Zr2N2S (P-3m1): theory against experiment

Lattice constant a. Measurements give 3.605 Å (powder, diffraction). Calculations give 3.604 Å with DFT-HSE06, 3.593 Å with DFT-PBEsol and 3.619 Å with DFT-r2SCAN.

Lattice constant c. Measurements give 6.421 Å (powder, diffraction). Calculations give 6.438 Å with DFT-r2SCAN, 6.371 Å with DFT-PBEsol and 6.411 Å with DFT-HSE06.

Volume. Experiment gives 14.43 Å³/atom (diffraction). Calculations give 13.95 Å³/atom with DFT (LDA), 14.48 Å³/atom with MACE-MPA-0+D3(BJ) (machine-learned potential), 14.24 Å³/atom with DFT-PBEsol, 14.57 Å³/atom with PET-MAD-S 1.6 (machine-learned potential), 14.34 Å³/atom with HISS, 14.3 Å³/atom with PET-OMat-S+D3(BJ) (machine-learned potential), 14.69 Å³/atom with PET-OMat-S (machine-learned potential), 14.51 Å³/atom with MS2, 14.46 Å³/atom with the RPA on the volume (on PBEsol's orbitals), 14.6 Å³/atom with DFT-r2SCAN, 14.42 Å³/atom with DFT-HSE06, 14.2 Å³/atom with PET-OMAD-S (machine-learned potential), 14.6 Å³/atom with r2SCAN+SOC and 14.69 Å³/atom with DFT-PBE.